Computed values

ordered Ta0.75Nb0.25Pd2 (No. 12) by r²SCAN → mean density of states in a window of roughly ±0.4 eV centred on E_F 0.573 states/eV per atom
CaFe2Si2 (No. 69) by LDA → mean density of states in a window of roughly ±0.4 eV centred on E_F 0.866 states/eV per atom, spin polarization ratio near the Fermi energy -40.87 %, maximum spin magnetic moment on a single atom 0.804 μB
Ir3Li (P4/mmm) by SCAN → Fermi velocity averaged over the Fermi surface 4.909 10⁵ m/s
lanthanum yttrium oxide (No. 156), biaxially strained by -1.5% in the (0001) plane by PET-OMat-S (machine-learned potential) → cell volume per atom 15.0 Å³ per atom
paramontroseite vanadium dioxide (No. 62), biaxially strained by -2% in the (001) plane by HISS → cell volume per atom 10.4 Å³ per atom; vs observed: unstrained VO2 (Pnma): volume 11.21 Å³/atom (diffraction)
Zr4CN3 (No. 166), [0001]–[1-100] shear strain: +1.5% by PET-MAD-S 1.6 (machine-learned potential) → energy difference ΔE with respect to the unstrained lattice 1.464 meV atom⁻¹, shear stress τ 2.509 GPa
Ba2HfFeO6 (Fm-3m) by r²SCAN → unit-cell edge length a 8.108 Å, theoretical density 7.540 g/cc, average nearest-neighbour interatomic distance 2.162 Å
Ti4Mo (No. 166) by GGA-PBEsol → mean density of states in a window of roughly ±0.2 eV centred on E_F 1.168 states/eV per atom, directionally averaged bare plasma frequency 3.454 eV, intraband plasma frequency ω_p (E ∥ ab) 3.307 eV, Drude plasma energy ħω_p along the c axis 3.731 eV, direction-averaged ρλ 12.13 10⁻¹⁶ Ω m², basal-plane ρλ 12.46 10⁻¹⁶ Ω m²